First-principles data

| compound | symmetry | case | theory | remark | result | observed |
|---|---|---|---|---|---|---|
| 24H-CdI₂ | - | - | PBE0@PBE | - | calculated Eg^dir 4.046 eV | CdI2 (P63mc): smallest direct gap 3.8 eV (at an unstated temperature, by optical reflectivity, on a single crystal) |
| LiAlO₂ | P4₁2₁2 | (001) surface plane, 4.7 Å film | LAK | doubtful: it includes the strain energy of another functional's geometry | surface formation energy 1.82 J/m^2 | - |
| Sc₃InN₄ | Pm-3m | - | LAK | - | bulk modulus B 201 GPa | - |
| YMnSi | P4/nmm | - | GGA-PBEsol | - | magnetization M 0.61 Bohr magnetons per atom | - |